DFT results

At the r2SCAN+rVV10 level, W$_{4}$S$_{6}$TeSe [Cm, No. 8] (remark: doubtful: it includes the strain energy of another functional's geometry) shows an energy of mixing from W2S3Se and W2S3Te in the Pm structure of 0.641 meV/atom.
At the MS0 level, SnGe [P-6m2] (-1.5% uniaxial strain along [0001]) shows a density of states within about 0.2 eV of the Fermi level of 0.035 states/eV per atom.
At the r2SCAN level, GaTi$_{2}$ [P$\bar{6}$2m, No. 189] shows a formation energy of -0.32 eV per atom. Experimentally, GaTi2 (P63/mmc) has a formation enthalpy of -117 kJ/mol (powder, 298 K, direct synthesis calorimetry).
At the PBEsol level, Y2ScAlO6 [C2/m] shows a transverse speed of sound in a polycrystal of 3.865 km/s and an elastic Debye temperature of 576.1 K.
At the LDA level, full-Heusler SnNi$_{2}$Nb shows a density of states within about 0.2 eV of the Fermi level of 0.600 states/eV per atom and a mean Fermi velocity of 3.930 10⁵ m/s.
According to HSE06, Ni$_{4}$TiZrSi$_{4}$ [Cmmm, No. 65] has a volume of 13.1 Å³ per atom.
According to MACE-MPA-0 (machine-learned potential), Cu2SO [Fmmm] has a highest zone-centre vibration of the computed cell of 391.5 cm⁻¹.
According to PBEsol, KAuCl₂ [R-3m, rhombohedral] has a lowest optical phonon at the zone centre (negative if imaginary) of 79.33 cm⁻¹, a mean electronic relative permittivity of 2.427, a long-wavelength refractive index (mean over directions) of 1.558 and a birefringence (extraordinary less ordinary index) of 0.244.
According to PET-MAD-S 1.6 (machine-learned potential), NaGaAs [C2/m] has a volume of 23.1 Å³ per atom.
At the AM05 level, PtBaCs$_{2}$O$_{4}$ [I$\bar{4}$m2, No. 119] shows a formation energy of -1.45 eV per atom.
According to PBEsol, ZrNa$_{2}$Rb$_{2}$S$_{3}$Se [P1, No. 1] (same cell size and shape as Cs$_{2}$Na$_{2}$ZrS$_{3}$Se) (remark: without LO-TO splitting) has a highest zone-center phonon of 378 cm⁻¹.
According to revM06, GaIn$_{3}$TeS$_{3}$ [Pm, No. 6] has a calculated band gap of 3.11 eV.
According to HSEsol, MnCu$_{2}$GeSe$_{3}$Te [Cm, No. 8] has a largest spin moment on one atom of 4.511 μB.
At the PBEsol level, Ru$_{2}$SrP$_{2}$ [I4/mmm, No. 139] shows a lattice constant a of 4.022 Å, a lattice constant c of 10.95 Å, a density of 6.590 g/cm³, a mean distance to the nearest neighbour of 2.499 Å and a mean distance from Sr to its 16 nearest neighbours of 3.332 Å. When it is measured, a = 4.033, c = 11.135 Å (diffraction).
At the r2SCANh level, carbon dioxide [P4$_{2}$/mnm, No. 136] shows a calculated smallest direct gap of 8.496 eV.
At the LDA level, ZnAt$_{2}$ [P4$_{2}$/nmc, No. 137] shows a bulk modulus of 18 GPa.
At the vdW-DF3-opt2 level, palladium diantimonide [Pnnm, No. 58] (uniaxial [010] strain of -2.4%) shows a volume of 23.9 Å³ per atom. Experimentally, unstrained PdSb2 (Pa-3) has a volume of 22.45 Å³/atom (diffraction).
At the GFN1-xTB (tight binding) level, MoSSe [P3m1] (remark: doubtful: it relaxed to a cell whose proportions differ from the given one's by over 8%) shows a lowest optical phonon at the zone centre (negative if imaginary) of 12.44 cm⁻¹.
At the PBEsol level, Rh$_{2}$TiHfBa$_{2}$P$_{4}$ [C222, No. 21] shows a lowest optical phonon at the zone centre (negative if imaginary) of 78.79 cm⁻¹.
According to PBEsol, CdNa$_{2}$I$_{4}$ [Cmmm, No. 65] has a shear modulus (Hill average) of 7.31 GPa, a Young's modulus (Hill average) of 18.29 GPa, a Poisson's ratio (Hill average) of 0.252, a longitudinal speed of sound in a polycrystal of 2.239 km/s and a transverse speed of sound in a polycrystal of 1.290 km/s.
According to rSCAN, AlYGe [P$\bar{6}$2m, No. 189] has a volume of 20.3 Å³ per atom. When AlYGe (Cmcm) is measured, the volume is 20.31 Å³/atom (diffraction).
According to HSE12s, SrZnO2 [P4/mmm] (remark: doubtful) has a calculated smallest direct gap of 1.724 eV. Experiment gives SrZnO2 (Pnma) a band gap of 3.95 eV (nanostructure, optical absorption edge).
At the PET-OMAD-S (machine-learned potential) level, CdLi$_{4}$N$_{2}$ [R$\bar{3}$m, No. 166] shows a lowest optical phonon at the zone centre (negative if imaginary) of 162.8 cm⁻¹, a mean lattice thermal conductivity at 300 K of 4.843 W/(m K), a lattice thermal conductivity across the c axis at 300 K of 4.126 W/(m K), a lattice thermal conductivity along the c axis at 300 K of 6.276 W/(m K) and a mean lattice thermal conductivity at 300 K with a single isotope of each element of 4.932 W/(m K).
According to r2SCAN, AlIn$_{3}$P$_{3}$As [R3m, No. 160] has a volume of 24.9 Å³ per atom.
At the PBEsol level, AlGa$_{3}$N$_{3}$Sb [Cm, No. 8] (+2.4% biaxial strain parallel to (001)) (remark: without LO-TO splitting) shows a highest zone-center phonon of 600 cm⁻¹.
According to r2SCAN, silver fluoride [P6$_{3}$/mmc, No. 194] (+2.4% biaxial strain parallel to (0001)) has a calculated smallest direct gap of 0.625 eV. Experimentally, unstrained AgF (Fm-3m) has a smallest direct gap of 4.63 eV (single crystal, direct transition at zone centre).
At the PBEsol+D3 level, Al$_{2}$GaAs$_{3}$ [P3m1, No. 156] (+1.6% biaxial strain parallel to (11$\bar{2}$0)) shows a calculated smallest direct gap of 0.985 eV.
According to r2SCAN, Pb$_{2}$Cd$_{2}$P$_{3}$Sb [C2, No. 5] has a lowest optical phonon at the zone centre (negative if imaginary) of 41.72 cm⁻¹.
According to PBEsol+U, YAg2Zn2 [I4/mmm] has a density of states within about 0.2 eV of the Fermi level of 0.533 states/eV per atom.
At the PBEsol level, MgRaSbH [P3m1, No. 156] shows an electron effective mass of 0.25 electron masses.
At the LDA level, SnInCu [R$\bar{3}$m, No. 166] (remark: doubtful: it includes the strain energy of another functional's geometry) shows an energy relative to the F-43m structure of 0.76 meV/atom.
At the r2SCAN level, GaIrHfMg [F$\bar{4}$3m, No. 216] shows a volume of 16.2 Å³ per atom.